Simulation summary

Ga3AlAu2Cu2Ta16 (space group No. 97), pressurized to 3 GPa; DFT-r2SCAN; V/N: 16.8 A^3/atom
Ga2ZnY3 (space group No. 139), -1.5% equibiaxial strain in (001); DFT-r2SCAN; V/N: 22.3 A^3/atom
Sn2S (space group No. 194); PET-MAD-S 1.6 (machine-learned potential); V/N: 24.7 A^3/atom
Cu7S5SeTe (space group R3m), at 9 GPa; DFT-PBEsol; V/N: 16.6 A^3/atom
Rb2Ge3Te5 (space group C2/m); vdW-DF-cx; V/N: 36.0 A^3/atom
Li5PS4Cl2 (space group No. 38), -4.5% axial strain in the [010] direction; DFT-PBEsol; V/N: 17.7 A^3/atom
Al3BP4 (space group No. 160); PET-MAD-S 1.6 (machine-learned potential); V/N: 18.4 A^3/atom
CsLi3Ta4O12 (space group Im-3); N12; V/N: 11.4 A^3/atom
Sr2RuZnO6 (space group I4/m); DFT-PBEsol; V/N: 12.0 A^3/atom
SnZrSe2S2 (space group No. 81), pressurized to 3 GPa; DFT-r2SCAN; V/N: 26.9 A^3/atom
AlNiPdHf (space group No. 216); DFT-r2SCAN; V/N: 15.1 A^3/atom
Zn3Ru2Y (space group No. 191); PET-OMAD-S (machine-learned potential); V/N: 16.0 A^3/atom
GaMoF6 (space group No. 225); DFT-r2SCAN; V/N: 15.3 A^3/atom
BaSrAg2P2 (space group P-3m1); DFT-r2SCAN; V/N: 24.7 A^3/atom
fluorite-type lanthanum dihydride (space group No. 225); rSCAN; V/N: 15.2 A^3/atom; vs experiment: volume = 15.00 Å³/atom (diffraction)
Be3Cd5S7Te (space group No. 8), -2% axial strain in the [010] direction; DFT-HSE06; V/N: 21.5 A^3/atom
Li3AcAs2 (space group P-3m1); DFT-r2SCAN; V/N: 20.5 A^3/atom
SnPb2HgS4 (space group No. 65); DFT-r2SCAN; V/N: 24.8 A^3/atom
V2LaO6 (space group No. 12), +3% equibiaxial strain in (010); DFT-r2SCAN; V/N: 15.9 A^3/atom
Sb2AsS2 (space group No. 12), +1.5% equibiaxial strain in (100); HSE06+D3; V/N: 24.6 A^3/atom; vs experiment: unstrained Sb2AsS2 (C2/m): volume = 24.04 Å³/atom (diffraction)
In2Se (space group P-3m1); WC; V/N: 27.2 A^3/atom
Sc8ZrN6 (space group R-3), at 4.5 GPa; DFT-r2SCAN; V/N: 13.8 A^3/atom
BiMg2SbO6 (space group No. 148); MACE-MPA-0 (machine-learned potential); V/N: 13.0 A^3/atom
Zn6Au2AgTa3 (space group No. 65); DFT-HSE06; V/N: 16.0 A^3/atom